Task: estimate the AM05 result for the (11-20) face of rhombohedral TiRh [R-3m, rhombohedral] (7.3 Å film).
Answer: density of states within about 0.2 eV of the Fermi level 1.165 states/eV per atom

Task: estimate the MS2 result for trigonal TiTaNb4N6 [P3m1, trigonal].
Answer: density of states within about 0.4 eV of the Fermi level 0.271 states/eV per atom

Task: estimate the GGA-PBEsol result for S substituting for N (site 1 of 2) in orthorhombic magnesium germanium nitride (1 in 16).
Answer: calculated widest gap near the Fermi level 2.439 eV and calculated gap between filled and empty levels 0.000 eV
When MgGeN2 (Pna21) is measured, the band gap is 4.28 eV (film, optical transmittance).

Task: estimate the SevenNet-0 (machine-learned potential) result for a neutral Pt-site vacancy (site 2 of 2) in tetragonal Pt3Fe [P4/mmm, tetragonal] (32-atom cell, Pt-rich).
Answer: formation energy 1.21 eV

Task: estimate the LDA result for Mg2Hg3ZnTe6 [Cm].
Answer: density 6.402 g/cm³, mean distance to the nearest neighbour 2.700 Å, lattice constant a 7.752 Å, lattice constant b 13.44 Å, lattice constant c 7.375 Å and β of the conventional cell 90.09 °

Q: What does r²SCAN give for orthorhombic CuAg5GaSn [Amm2, orthorhombic]?
A: The density of states within about 0.4 eV of the Fermi level is 0.291 states/eV per atom and the energy of mixing from Cu6GaSn and Ag6GaSn in the P-6m2 structure is 41.77 meV/atom.

Q: What does PBE+D3 give for a neutral Ge vacancy in MgZnSiGeO6 [R3] (40-atom cell, from the pure elements) (remark: doubtful: it includes the strain energy of another functional's geometry)?
A: The formation energy is 10.15 eV.

Q: What does GGA-PBEsol give for Pt [Fm-3m] (remark: doubtful)?
A: The density of states within about 0.4 eV of the Fermi level is 1.479 states/eV per atom.

Task: estimate the r²SCAN result for monoclinic Rb2TeSe4 [C2/m, monoclinic].
Answer: lattice constant a 11.15 Å, lattice constant b 8.675 Å, lattice constant c 5.327 Å and β of the conventional cell 115.4 °

Task: estimate the GGA-PBEsol result for tetragonal TiNbN2 [I41/amd, tetragonal].
Answer: density of states within about 0.4 eV of the Fermi level 0.451 states/eV per atom

Task: estimate the r²SCAN+SOC result for the (010) face of orthorhombic TiNb2N3 [Cmcm, orthorhombic] (15.3 Å film) (remark: doubtful: it includes the strain energy of another functional's geometry).
Answer: surface energy 2.22 J/m²

Q: What does GGA-PBEsol give for neutral antisite P on the In sublattice in CuPt-ordered InGaP2 [R3m, rhombohedral] (28-atom cell, from the pure elements)?
A: The formation energy is 1.67 eV.

Q: What does GGA-PBEsol give for the (11-20) surface of wurtzite AlAs [P63mc] (12.0 Å film)?
A: The ionization energy is 5.43 eV.
Experimentally, AlAs (F-43m) has an ionisation energy of 6 eV.

Task: estimate the MACE-MPA-0 (machine-learned potential) result for the (010) face of monoclinic Pb6SSe5 [C2/m, monoclinic] (6.6 Å film).
Answer: surface energy 0.40 J/m²

Task: estimate the GGA-PBEsol result for a slab cut parallel to the (010) plane of InSn (about 10 Å thick ({110} on the underlying cubic axes), with Cd for the outermost In).
Answer: mean distance to the nearest neighbour 3.054 Å, height between the outermost atoms 7.817 Å and distance from a replaced site to the nearest atom of the rest of the film 3.007 Å

Q: What does GGA-PBEsol give for a neutral Ir interstitial in iridium (27-atom cell)?
A: The density of states within about 0.4 eV of the Fermi level is 0.911 states/eV per atom.